Computed values

With DFT (PBEsol), we obtain for Sr4Cd5La [P4/mmm, #123] an elastic constant C33 of 47.90 GPa, an elastic constant C44 of 25.25 GPa, a Poisson's ratio (Hill average) of 0.257, a longitudinal speed of sound in a polycrystal of 3.147 km/s, a transverse speed of sound in a polycrystal of 1.801 km/s and an elastic Debye temperature of 189.9 K. Calculations on WCu4 [I4/m] with DFT (PBEsol) yield an elastic constant C33 of 274.1 GPa, an elastic constant C44 of 70.73 GPa, a Poisson's ratio (Hill average) of 0.410, a longitudinal speed of sound in a polycrystal of 4.610 km/s, a transverse speed of sound in a polycrystal of 1.796 km/s and an elastic Debye temperature of 262.9 K. With HSE06 hybrid DFT, we obtain for Sr4RhAg3 [R-3m, #166] (with the lattice vectors of Ca4RhAg3) an elastic constant C33 of 99.75 GPa, an elastic constant C44 of 20.55 GPa, a Poisson's ratio (Hill average) of 0.339, a longitudinal speed of sound in a polycrystal of 3.744 km/s, a transverse speed of sound in a polycrystal of 1.849 km/s and an elastic Debye temperature of 213.1 K. Calculations on Li2NbVSe4 [P-6m2] with r2SCAN meta-GGA yield an elastic constant C33 of 114.5 GPa, an elastic constant C44 of 43.39 GPa, a Poisson's ratio (Hill average) of 0.215, a longitudinal speed of sound in a polycrystal of 4.964 km/s, a transverse speed of sound in a polycrystal of 2.992 km/s and an elastic Debye temperature of 378.1 K. Calculations on TlNa2AgO2 [I4/mmm, #139] with DFT (PBEsol) yield an elastic constant C33 of 79.73 GPa, an elastic constant C44 of 11.67 GPa, a Poisson's ratio (Hill average) of 0.329, a longitudinal speed of sound in a polycrystal of 3.329 km/s, a transverse speed of sound in a polycrystal of 1.681 km/s and an elastic Debye temperature of 219.7 K. Calculations on Sc6In2CN [P4/mmm] with r2SCAN meta-GGA yield an elastic constant C33 of 227.4 GPa, an elastic constant C44 of 89.10 GPa, a Poisson's ratio (Hill average) of 0.177, a longitudinal speed of sound in a polycrystal of 6.899 km/s, a transverse speed of sound in a polycrystal of 4.323 km/s and an elastic Debye temperature of 537.8 K. Calculations on MgZrPd2 [P6_3/mmc, #194] with optPBE-vdW yield an elastic constant C33 of 193.0 GPa, an elastic constant C44 of 29.29 GPa, a Poisson's ratio (Hill average) of 0.359, a longitudinal speed of sound in a polycrystal of 4.739 km/s, a transverse speed of sound in a polycrystal of 2.223 km/s and an elastic Debye temperature of 282.7 K. With HSE06 hybrid DFT, we obtain for VCr7 [I4/mmm, #139] (under 6 GPa pressure) an elastic constant C33 of 597.9 GPa, an elastic constant C44 of 103.8 GPa, a Poisson's ratio (Hill average) of 0.302, a longitudinal speed of sound in a polycrystal of 8.019 km/s, a transverse speed of sound in a polycrystal of 4.271 km/s and an elastic Debye temperature of 637.5 K. With DFT (PBEsol), we obtain for Pb2Mo2NO5 [P4/mmm] an elastic constant C33 of 343.4 GPa, an elastic constant C44 of 56.19 GPa, a Poisson's ratio (Hill average) of 0.346, a longitudinal speed of sound in a polycrystal of 5.723 km/s, a transverse speed of sound in a polycrystal of 2.778 km/s and an elastic Debye temperature of 400.3 K. Calculations on Sc6Zn7 [R-3m, #166] with r2SCAN meta-GGA yield an elastic constant C33 of 120.0 GPa, an elastic constant C44 of 37.05 GPa, a Poisson's ratio (Hill average) of 0.303, a longitudinal speed of sound in a polycrystal of 4.957 km/s, a transverse speed of sound in a polycrystal of 2.634 km/s and an elastic Debye temperature of 333.7 K. With DFT (PBEsol), we obtain for TiNi4Al5 [P4/mmm, #123] an elastic constant C33 of 214.9 GPa, an elastic constant C44 of 126.4 GPa, a Poisson's ratio (Hill average) of 0.281, a longitudinal speed of sound in a polycrystal of 6.917 km/s, a transverse speed of sound in a polycrystal of 3.819 km/s and an elastic Debye temperature of 545.5 K. With HSE06 hybrid DFT, we obtain for InGaB2N4 [I-42m, #121] an elastic constant C33 of 476.4 GPa, an elastic constant C44 of 165.2 GPa, a Poisson's ratio (Hill average) of 0.252, a Vickers hardness (empirical estimate) of 22.49 GPa, a longitudinal speed of sound in a polycrystal of 8.668 km/s and a transverse speed of sound in a polycrystal of 4.994 km/s. With r2SCAN meta-GGA, we obtain for Na2Cu2CaBi2 [R-3m, #166] an elastic constant C33 of 44.00 GPa, an elastic constant C44 of 19.33 GPa, a Poisson's ratio (Hill average) of 0.225, a longitudinal speed of sound in a polycrystal of 3.385 km/s, a transverse speed of sound in a polycrystal of 2.017 km/s and an elastic Debye temperature of 228.1 K. In experiments on Sn (I41/amd), the Poisson's ratio is 0.36, the Vickers hardness is 7 kgf/mm² (microhardness), the longitudinal speed of sound is 3380 m/s (293 K) and the transverse speed of sound is 1670 m/s (298 K, rolled). With DFT (PBEsol), we obtain for Sn [P6_3/mmc, #194] an elastic constant C33 of 82.87 GPa, an elastic constant C44 of 19.16 GPa, a Poisson's ratio (Hill average) of 0.275, a Vickers hardness (empirical estimate) of 3.383 GPa, a longitudinal speed of sound in a polycrystal of 3.571 km/s and a transverse speed of sound in a polycrystal of 1.990 km/s. With DFT (PBEsol), we obtain for CaPbTe2 [P4/mmm, #123] (with the lattice vectors of CaSnTe2) an elastic constant C33 of 119.8 GPa, an elastic constant C44 of 12.69 GPa, a Poisson's ratio (Hill average) of 0.280, a longitudinal speed of sound in a polycrystal of 3.560 km/s, a transverse speed of sound in a polycrystal of 1.968 km/s and an elastic Debye temperature of 206.8 K. Calculations on ZrP2O6F2 [P-3m1, #164] with r²SCAN+D3(BJ) yield an elastic constant C33 of 17.72 GPa, an elastic constant C44 of 25.44 GPa and a Poisson's ratio (Hill average) of 0.201. With rVV10, we obtain for YPdAl5 [P4/mmm, #123] an elastic constant C33 of 177.8 GPa, an elastic constant C44 of 54.55 GPa, a Poisson's ratio (Hill average) of 0.228, a longitudinal speed of sound in a polycrystal of 6.252 km/s, a transverse speed of sound in a polycrystal of 3.712 km/s and an elastic Debye temperature of 461.6 K. With DFT (PBEsol), we obtain for Y6Ir4AgAu [I4/mmm, #139] (with the lattice vectors of Y6Cu4AgAu) an elastic constant C33 of 141.2 GPa, an elastic constant C44 of 42.97 GPa, a Poisson's ratio (Hill average) of 0.341, a longitudinal speed of sound in a polycrystal of 3.814 km/s, a transverse speed of sound in a polycrystal of 1.872 km/s and an elastic Debye temperature of 227.0 K. Calculations on Co2AlGa2 [P-3m1, #164] (with the lattice vectors of Co2AlSi2) with r2SCAN meta-GGA yield an elastic constant C33 of 573.0 GPa, an elastic constant C44 of 75.30 GPa, a Poisson's ratio (Hill average) of 0.314, a longitudinal speed of sound in a polycrystal of 6.889 km/s, a transverse speed of sound in a polycrystal of 3.586 km/s and an elastic Debye temperature of 521.3 K. Calculations on Mg4PdHg2 [R-3m, #166] with r2SCAN meta-GGA yield an elastic constant C33 of 112.7 GPa, an elastic constant C44 of 19.29 GPa, a Poisson's ratio (Hill average) of 0.322, a longitudinal speed of sound in a polycrystal of 3.618 km/s, a transverse speed of sound in a polycrystal of 1.856 km/s and an elastic Debye temperature of 226.9 K. With r2SCAN meta-GGA, we obtain for Ba4Ga [I4/m, #87] an elastic constant C33 of 31.36 GPa, an elastic constant C44 of 7.81 GPa, a Poisson's ratio (Hill average) of 0.269, a longitudinal speed of sound in a polycrystal of 2.219 km/s, a transverse speed of sound in a polycrystal of 1.247 km/s and an elastic Debye temperature of 111.2 K. Calculations on Sc2SeTe2 [R-3m, #166] with rVV10 yield an elastic constant C33 of 50.01 GPa, an elastic constant C44 of 14.19 GPa and a Poisson's ratio (Hill average) of 0.243. With r2SCAN meta-GGA, we obtain for La2Pd4P3 [I-4m2, #119] an elastic constant C33 of 217.2 GPa, an elastic constant C44 of 43.63 GPa, a Poisson's ratio (Hill average) of 0.325, a longitudinal speed of sound in a polycrystal of 5.009 km/s, a transverse speed of sound in a polycrystal of 2.549 km/s and an elastic Debye temperature of 319.2 K. With HSE06 hybrid DFT, we obtain for CaLa5S8 [I-4, #82] an elastic constant C33 of 129.8 GPa, an elastic constant C44 of 33.13 GPa, a Poisson's ratio (Hill average) of 0.294, a longitudinal speed of sound in a polycrystal of 4.848 km/s, a transverse speed of sound in a polycrystal of 2.618 km/s and an elastic Debye temperature of 303.8 K. With DFT (PBEsol), we obtain for Y3Co2Zn [P4/mmm, #123] an elastic constant C33 of 128.2 GPa, an elastic constant C44 of 35.89 GPa, a largest spin moment on one atom of 0.579 μB, a Poisson's ratio (Hill average) of 0.292, a longitudinal speed of sound in a polycrystal of 4.577 km/s and a transverse speed of sound in a polycrystal of 2.479 km/s. With r2SCAN meta-GGA, we obtain for Hf3C2 [P-3m1, #164] an elastic constant C33 of 293.4 GPa, an elastic constant C44 of 17.28 GPa and a Poisson's ratio (Hill average) of 0.364. With r2SCAN meta-GGA, we obtain for Ta2Ti2WRu3 [P4mm] an elastic constant C33 of 421.4 GPa, an elastic constant C44 of 68.21 GPa, a Poisson's ratio (Hill average) of 0.334, a longitudinal speed of sound in a polycrystal of 5.287 km/s, a transverse speed of sound in a polycrystal of 2.639 km/s and an elastic Debye temperature of 354.0 K. Calculations on MgSn3S4 [R-3m] with DFT (PBEsol) yield an elastic constant C33 of 96.36 GPa, an elastic constant C44 of 46.71 GPa, a Poisson's ratio (Hill average) of 0.292, a longitudinal speed of sound in a polycrystal of 4.731 km/s, a transverse speed of sound in a polycrystal of 2.564 km/s and an elastic Debye temperature of 302.5 K. Calculations on SrNiBr6 [R-3, #148] with HSE06 hybrid DFT yield an elastic constant C33 of 40.50 GPa, an elastic constant C44 of 10.90 GPa, a Poisson's ratio (Hill average) of 0.336, a longitudinal speed of sound in a polycrystal of 2.684 km/s, a transverse speed of sound in a polycrystal of 1.334 km/s and an elastic Debye temperature of 143.7 K. Calculations on TlYbS2 [P6_3/mmc, #194] (with the lattice vectors of CsYbS2) with HSE06 hybrid DFT yield an elastic constant C33 of 62.43 GPa, an elastic constant C44 of 8.48 GPa, a Poisson's ratio (Hill average) of 0.257, a longitudinal speed of sound in a polycrystal of 2.853 km/s, a transverse speed of sound in a polycrystal of 1.631 km/s and an elastic Debye temperature of 178.1 K. Calculations on In2BP2As [I-4m2, #119] with DFT (PBEsol) yield an elastic constant C33 of 139.3 GPa, an elastic constant C44 of 38.22 GPa, a Poisson's ratio (Hill average) of 0.320, a Vickers hardness (empirical estimate) of 4.939 GPa, a longitudinal speed of sound in a polycrystal of 4.963 km/s and a transverse speed of sound in a polycrystal of 2.554 km/s. With HSE06 hybrid DFT, we obtain for W3Pt2Ni [P4/mmm, #123] an elastic constant C33 of 520.7 GPa, an elastic constant C44 of 195.9 GPa, a Poisson's ratio (Hill average) of 0.282, a longitudinal speed of sound in a polycrystal of 5.266 km/s, a transverse speed of sound in a polycrystal of 2.900 km/s and an elastic Debye temperature of 395.5 K.